{"compound": "hexagonal intermetallic TaPtCu", "space_group": "P-6m2", "method": "EAM (force field)", "bulk modulus [GPa]": 158}
{"compound": "trigonal CN4Ti2", "space_group": "P-3m1", "method": "GGA-PBEsol", "bulk modulus [GPa]": 185}
{"compound": "monoclinic Ag2AlInO4 (silver aluminum indium oxide)", "space_group": "C2/m", "method": "GGA-PBEsol", "remark": "doubtful: it relaxed to a cell whose proportions differ from the given one's by over 8%", "bulk modulus [GPa]": 141}
{"compound": "tetragonal intermetallic Ta2W2Cu", "space_group": "I4/mmm", "method": "PET-OMat-S (machine-learned potential)", "bulk modulus [GPa]": 223}
{"compound": "orthorhombic ordered Hf0.5Zr0.5Pd", "space_group": "Pmmm", "method": "PET-OMAD-S (machine-learned potential)", "remark": "doubtful", "bulk modulus [GPa]": 138}
{"compound": "hexagonal SrAgSb (strontium silver antimonide)", "space_group": "P-6m2", "method": "MACE-MPA-0 (machine-learned potential)", "bulk modulus [GPa]": 37}
{"compound": "monoclinic RhCuTe4 (rhodium copper telluride)", "space_group": "P2/m", "method": "GGA-PBEsol", "bulk modulus [GPa]": 48}
{"compound": "In4AlSb5", "space_group": "Imm2", "method": "PET-MAD-S 1.6 (machine-learned potential)", "bulk modulus [GPa]": 44}
{"compound": "delta-NW", "lab value": "bulk modulus = 383 GPa", "method": "r²SCAN", "bulk modulus [GPa]": 400}
{"compound": "rhombohedral ordered Sn0.3Ge0.1Si0.6", "space_group": "R3m", "method": "GFN1-xTB (tight binding)", "bulk modulus [GPa]": 68}
{"compound": "tetragonal ZrAlC2 (zirconium aluminum carbide)", "space_group": "P4/mmm", "method": "HSE", "bulk modulus [GPa]": 191}
{"compound": "rhombohedral YSc2AlO6 (yttrium scandium aluminum oxide)", "space_group": "R3", "method": "MACE-MPA-0 (machine-learned potential)", "bulk modulus [GPa]": 127}
{"compound": "orthorhombic TiW2NbC4 (titanium tungsten niobium carbide)", "space_group": "Pmm2", "method": "MACE-MPA-0 (machine-learned potential)", "bulk modulus [GPa]": 340}
{"compound": "SOCl2", "space_group": "P21/m", "method": "SevenNet-l3i5+D3(BJ) (machine-learned potential)", "bulk modulus [GPa]": 8}
{"compound": "monoclinic MgO4 (magnesium oxide)", "space_group": "P2/m", "method": "r2SCAN+D3(BJ)", "remark": "doubtful: the cell is unstable against strain in DFT", "bulk modulus [GPa]": 40}
{"compound": "rhombohedral Mo3PdSe8 (molybdenum palladium selenide)", "space_group": "R-3", "method": "GGA-PBEsol", "bulk modulus [GPa]": 119}